DFT results

r²SCAN run on Au2IrBa8 in C2/m finished: incompressibility = 16 GPa
r²SCAN run on YSF (yttrium sulfide fluoride) in R-3m finished: incompressibility = 83 GPa
r²SCAN run on FeTb3B7 in Cmcm finished: incompressibility = 169 GPa
r²SCAN run on MoEuO4F in P21/c finished: incompressibility = 79 GPa
r²SCAN run on DyPd2Ga in Pnma finished: incompressibility = 120 GPa
r²SCAN run on InYLa6 in P4/mmm finished: incompressibility = 29 GPa
r²SCAN run on NiAs-type cobalt arsenide finished: incompressibility = 146 GPa [lab value: CoAs (MnP-type orthorhombic, Pnma): bulk modulus 123 GPa (high-pressure diffraction)]
r²SCAN run on Ru3Tb2Ge5 in Ibam finished: incompressibility = 148 GPa